Calculated properties

With HSE06, we obtain for Ag₅IO₆ [R-3c, No. 167] a cell volume per atom of 14 A^3/atom. Experiment gives it a volume of 13.63 Å³/atom (diffraction).
With PBE0, we obtain for Pd₂Si [P-62m, No. 189] a cell volume per atom of 14 A^3/atom. Experiment gives it a volume of 13.94 Å³/atom (diffraction).
Calculations on AuTeI [P2₁/c, No. 14] with vdW-DF-cx yield a cell volume per atom of 32 A^3/atom. Experimentally, AuTeI (P21/c) has a volume of 32.36 Å³/atom (diffraction).
Calculations on TmAu₂ [I4/mmm, No. 139] with MS2 yield a cell volume per atom of 19 A^3/atom. Experiment gives it a volume of 19.69 Å³/atom (diffraction).